Computed values

La1 Ru1 (P6₃/mmc, No. 194) was studied in DFT (r2SCAN), where its volume equals 25.5 Å³ per atom.

Ni1 O1 Zr3 (Cmcm, No. 63) was studied in DFT (PBEsol), where its volume equals 15.6 Å³ per atom.

Within MACE-MPA-0 (machine-learned potential), Ba1 O6 Ru2 (P3̄1m, No. 162) is found to have a volume of 15.6 Å³ per atom.

As2 Ca4 Cl1 I1 (C2/m, No. 12) was studied in DFT (r2SCAN), where its volume equals 28.9 Å³ per atom.

When Ag1 Cu1 O2 (P21/c) is measured, the volume is 11.88 Å³/atom (diffraction). Ag1 Cu1 O2 (P2₁/c, No. 14) was studied in DFT (r2SCAN), where its volume equals 11.6 Å³ per atom.

Within DFT (r2SCAN), Co1 N2 Sr1 (Cmce, No. 64) is found to have a volume of 13.9 Å³ per atom.

Within hybrid DFT (HSE06), Bi1 O7 Sb1 Si2 (C2, No. 5) is found to have a volume of 13.6 Å³ per atom.

Within rVV10, Nb1 S6 Se2 W3 (Amm2, No. 38) is found to have a volume of 19.6 Å³ per atom.

Within GFN1-xTB (tight binding), Pb5 S1 Se1 Te3 (Imm2, No. 44) is found to have a volume of 27.8 Å³ per atom.

Co1 F8 Zn3 (C2/m, No. 12) was studied in DFT (PBEsol), where its volume equals 11.5 Å³ per atom.

Measurements on B1 Ni2 (I4/mcm) find a volume of 8.82 Å³/atom (diffraction). Within BEEF-vdW, B1 Ni2 (I4/mmm, No. 139) is found to have a volume of 9.7 Å³ per atom.

Ge4 Ni1 Pt2 (R3̄m, No. 166) was studied in DFT (PBEsol), where its volume equals 16.4 Å³ per atom.